Computed values

## B2 YRh (space group Pm-3m)
r2SCAN+rVV10 results
cell volume per atom: 20 Å³/atom
experimental value: volume 19.77 Å³/atom (diffraction)

## lead chromate (PbCrO4) (space group Pnma)
r2SCAN+rVV10 results
cell volume per atom: 14 Å³/atom
experimental value: volume 14.40 Å³/atom (diffraction)

## intermetallic HfNi12Zn3 (space group Im-3m)
r²SCAN results
cell volume per atom: 11 Å³/atom

## aluminum tantalum oxide AlTa2O6 (space group Cmmm)
r2SCAN0 results
cell volume per atom: 11 Å³/atom